crystal  space group  system  lab value  method  remark  result
HfTi3Si4 (hafnium titanium silicide)  Pmma  -  -  PBE  -  density of states within about 0.4 eV of the Fermi level 0.555 states/eV per atom
ScInN2 (scandium indium nitride)  P4/mmm  under uniaxial strain of -1% in the [110] direction  -  LDA  doubtful  hole mass (harmonic mean over directions) 0.491 m_e
intermetallic MgCuZn  Imma  +0.8% (001) biaxial strain  -  PET-MAD-S 1.6 (machine-learned potential)  -  energy relative to the unstrained cell 0.923 meV/atom; mean in-plane stress, positive in tension 1.212 GPa
phoenicochroite (CrPb2O5)  -  +1.6% [100] uniaxial strain, lateral dimensions fixed  unstrained CrPb2O5 (phoenicochroite, C2/m): refractive index 2.44 (at 589 nm, middle principal value)  r2SCAN  -  lowest optical phonon at the zone centre (negative if imaginary) 37.83 cm⁻¹; mean electronic relative permittivity 4.818; long-wavelength refractive index (mean over directions) 2.195
PdRuSi2 (palladium ruthenium silicide)  Pmc21  -  -  SevenNet-l3i5 (machine-learned potential)  -  bulk modulus 176 GPa
GeSi5N8  Pm  under uniaxial strain of +1.6% in the [100] direction  -  PBE  -  longest distance from Si to its first shell of neighbours 1.774 Å; mean transverse strain -0.424 %
In4TeSe2S  R3m  -2.25% (0001) biaxial strain, out-of-plane dimension fixed  -  PBE+D3(BJ)  -  electron effective mass 0.08 electron masses
PbSrZrSnO6  P4/mmm  at 2.5 GPa  -  PBEsol  -  change in volume -1.472 %
CdCl2 (cadmium chloride)  R-3m  +2% [11-20] uniaxial strain, lateral dimensions fixed  unstrained CdCl2 (R-3m): band gap 6.4 eV (single crystal, near-normal-incidence reflectance)  HSE06@PBE  -  calculated band gap 4.66 eV
Ga2AlSb3  I-4m2  -  -  PET-OMAD-S (machine-learned potential)  -  volume 28.7 Å³ per atom
Zr4AlInN2 (zirconium aluminum indium nitride)  P-6m2  -  -  PET-OMAD-S (machine-learned potential)  -  formation energy -1.23 eV per atom
BaSrTi2O6 (barium strontium titanium oxide)  P4/mmm  under uniaxial strain of +1.5% in the [001] direction  -  rigid-ion Morse (force field)  -  energy relative to the unstrained cell 1.220 meV/atom; uniaxial stress, positive in tension 2.080 GPa
TaW2MoP4 (tantalum tungsten molybdenum phosphide)  Amm2  -  -  BLYP  -  density of states within about 0.2 eV of the Fermi level 0.384 states/eV per atom
MgVO3 (magnesium vanadium oxide)  Pm-3m  -  -  PBEsol  -  density of states within about 0.2 eV of the Fermi level 0.305 states/eV per atom
intermetallic GdPtGa  Pnma  -  -  PBE+U  -  magnetic moment 2.42 μB per atom
NaBaInP2 (sodium barium indium phosphide)  P-4m2  -  -  LDA  -  formation energy -0.23 eV per atom
Mg2AsBr  R3m  -  -  vdW-DF  without LO-TO splitting  highest zone-center phonon 334 cm⁻¹
Ru6GeSi  P4/mmm  -  -  PET-OMat-S (machine-learned potential)  without LO-TO splitting  highest zone-center phonon 271 cm⁻¹
MgLa2TiO6  P4/mmm  -  -  PBE  doubtful  electron effective mass 0.66 electron masses
VCrB7C  Pm  -  -  WC  -  volume 7.3 Å³ per atom
ThSe2 (thorium selenide)  Pnma  -  -  r2SCAN  -  lowest optical phonon at the zone centre (negative if imaginary) 37.77 cm⁻¹
GaAl2PAs2  I-4m2  -  -  PET-OMAD-S (machine-learned potential)  -  volume 22.0 Å³ per atom
Mg3Zn2CdSe6 (magnesium zinc cadmium selenide)  P31m  -  -  PBEsol+U  -  bulk modulus 53 GPa
TiTaSi2 (titanium tantalum silicide)  Pmm2  -  -  PBEsol  -  formation energy -0.46 eV per atom